Simulation summary

compound  symmetry  system  method  remark  result  lab value
Co25Ti4  I-43m, no. 217  -  DFT-r2SCAN  -  bulk elastic modulus 203 GPa  -
BeDyCsTe3  Cmcm, no. 63  -  a thermal average over PBEsol's bands (fitted to HSE06's)  not converged  valence-band conductivity effective mass based on HSE06 bands 0.438 m0  -
ScMo2O6  P21/c  (10-1) surface  DFT-r2SCAN  -  surface energy γ 1.03 J m-2  -
Mo2NdNaO8  I-4, no. 82  -  PBE0  4f levels left out  DFT-PBE0 energy gap Eg 5.62 eV  -
V2CrTe4  C2/m, no. 12  -  DFT-r2SCAN  -  bulk elastic modulus 57 GPa  -
wurtzite-stannite SnHgAg2S4  -  -  r2SCAN+rVV10  -  ρ 5.67 g/cm³; signed distance to the hull of all other phases (positive above) 17 meV/atom; cohesive energy 3.15 eV per atom  SnHgAg2S4 (orthorhombic): density = 5.774 g/cm³ (calculated from lattice parameters, X-ray)
Ca2GeSe2S2  Ama2  -  r2SCAN+rVV10  -  ρ 3.69 g/cm³; signed distance to the hull of all other phases (positive above) 30 meV/atom; cohesive energy 4.37 eV per atom  -
sulvanite NbCu3Se4  P-43m, no. 215  temperature: 600, bands: hse06, carriers: holes, doping: 19  strained cells' levels (r2SCAN, without spin-orbit coupling)  -  deformation potential E_def of the valence band 0.9 eV  -
Ta4K2O11  R-3c, no. 167  -  r2SCANh  -  static εr 43.8  -
NbCa2N2  P-3m1, no. 164  -  r2SCAN+rVV10  -  ρ 4.16 g/cm³; signed distance to the hull of all other phases (positive above) 104 meV/atom; cohesive energy 5.25 eV per atom; total density of states (TDOS) at EF 0.61 per eV per atom  -
LaCoNi4  Cmmm  -  DFT-r2SCAN  -  ΔEf -0.17 eV per atom  LaCoNi4 (CaCu5 type, P6/mmm): formation enthalpy = -147.3 kJ/mol, or -0.2544 eV/atom (298 K)
Bi2O5S  P1, no. 1  (2 0 -1) face  DFT-r2SCAN  -  surface energy γ 0.40 J m-2  -
Sc3Se2S2  C2/m, no. 12  -  DFT-r2SCAN  -  root-mean-square Fermi speed ⟨v_F²⟩^(1/2) 5.22 10⁵ m/s; unscreened plasma frequency along a 2.55 eV; b-axis plasma frequency 3.75 eV; c-axis plasma frequency 2.83 eV  -
SnZr2Si3  C2221, no. 20  -  time-dependent r2SCAN  -  main peak position of the TDDFT energy-loss function 17.7 eV  -
ZnTiNb2O8  C2/c  temperature: 300, grain: 20, mass of: Zn, mass: 24.3  Boltzmann equation in the hybrid HSE06, with Zn's mass set to 24.3  -  average lattice thermal conductivity at 300 K for a grain size of 20 nm (BTE, HSE06, atomic mass of one element changed) 2.40 W m-1 K-1  -
brownmillerite Sr2In2O5  Ima2  -  r2SCAN, for one domain at 0 K  -  unsigned longitudinal piezoelectric modulus d in the c direction 9.4 pC/N  -
Sc4ZnS2  Cmcm  -  DFT-r2SCAN  -  r2SCAN pairing gap variation over the Fermi surface, with spin-orbit correction if any 33 %; r2SCAN London penetration depth λL in the clean limit, including any SOC correction 93 nm; r2SCAN superconducting coherence length in the clean limit, including any spin-orbit correction 198 nm; λ × mean-squared phonon energy from r2SCAN (SOC correction included, if any) 233 meV²; r2SCAN logarithmically averaged phonon energy ħω_log, with the spin-orbit coupling correction if any 16.6 meV; Bc(0 K) 14 mT  -
LaPN2  C2/c, no. 15  -  DFT-HSE06  -  ΔEf -1.04 eV per atom  -
Pd13Ge2  C2/m  -  DFT-r2SCAN  -  V/N 14.8 Å³/atom  -
Sr4Ba3O7  R-3m, no. 166  -  DFT-HSE06  -  ΔEf -2.65 eV per atom  -
HgAg2GeSe3S  P1, no. 1  -  r2SCANh  without LO-TO splitting  maximum zone-center phonon frequency (no LO-TO splitting) 362 1/cm  -
Sc2HfN3  I4/mmm  -  DFT-r2SCAN  -  shear elastic modulus 184 GPa; elastic modulus (E) 439 GPa  -
Pt3Te2  R32, no. 155  -  Eliashberg theory (on r2SCAN's linear response, with PBEsol's spin-orbit correction)  -  Sommerfeld constant from r2SCAN with any spin-orbit coupling correction included 5.07 mJ/(mol K²); anisotropic Migdal–Eliashberg critical temperature Tc (r²SCAN, SOC-corrected where applicable) 0.0 K; electron-phonon coupling constant 0.28; isotropic Eliashberg Tc 0.0 K; λ × mean-squared phonon energy from r2SCAN (SOC correction included, if any) 51 meV²; r2SCAN logarithmically averaged phonon energy ħω_log, with the spin-orbit coupling correction if any 10.8 meV  -
Cd5SeS4  Cmc21  temperature: 300  DFT-r2SCAN  -  lattice thermal conductivity along the most conductive direction at 300 K (BTE, r2SCAN) 7.95 W m-1 K-1; r2SCAN-BTE orientationally averaged lattice thermal conductivity at 300 K in the isotopically pure limit 6.92 W m-1 K-1; 4-phonon to total scattering rate ratio for heat-carrying modes (phonon BTE, r2SCAN, 300 K) 29.0 %; phonon mean free path at 50% cumulative lattice thermal conductivity at 300 K (BTE, r2SCAN) 216.2 nm; r2SCAN phonon thermal conductivity in the a direction at 300 K from Boltzmann transport theory 6.13 W m-1 K-1; b-axis lattice thermal conductivity at 300 K from the Boltzmann transport equation with r2SCAN 6.29 W m-1 K-1  -
Cu5Li2Si4O14  P-1, no. 2  -  r2SCAN+U  -  bulk elastic modulus 84 GPa  -
Nb4N5  I4/m, no. 87  -  DFT-r2SCAN  -  ρ 7.24 g/cm³; signed distance to the hull of all other phases (positive above) 26 meV/atom; cohesive energy 6.75 eV per atom; total density of states (TDOS) at EF 0.20 per eV per atom  -
HgCu2SiTe2Se2  Fmm2, no. 42  -  r2SCAN+rVV10  -  ρ 6.41 g/cm³; signed distance to the hull of all other phases (positive above) 36 meV/atom; cohesive energy 3.23 eV per atom  -
Sn2CuCoSc2  P3m1, no. 156  -  r2SCAN+rVV10, from the optical spectrum  -  plasma frequency of the conduction electrons 2.09 eV  -
defect chalcopyrite Ga2CoS4  -  -  DFT-HSE06  -  computed bandgap 3.10 eV  -
inverse spinel Fe2NiO4  P4122, no. 91  temperature: 300  Boltzmann equation in r2SCAN+U  without scattering by spins  isotropically averaged lattice contribution to the thermal conductivity at 300 K (DFT+U, r2SCAN functional) 27.2 W m-1 K-1; κ_lat along the lowest-conductivity axis (T = 300 K, BTE, r²SCAN+U) 26.64 W m-1 K-1; ratio of maximum to minimum directional lattice thermal conductivity at 300 K from the Boltzmann transport equation with r2SCAN+U 1.06  Fe2NiO4 (Fd-3m): thermal conductivity = 12.3 W/(m K) (polycrystal, 93.3% dense, 300 K, laser flash diffusivity)
Zn2Hg5Dy4  P2/m, no. 10  -  Meep, on r2SCAN+rVV10  -  wire grid polarizer contrast ratio at 365 nm 21.4 dB; transmission of the wire grid at 365 nm 64 %  -
monoclinic MnCuO2  -  -  r2SCAN+U with the gap of HSE06, with independent particles  -  extinction coefficient κ of the film at a wavelength of 193 nm 1.62; optical constant n of the film at a wavelength of 193 nm 2.14  -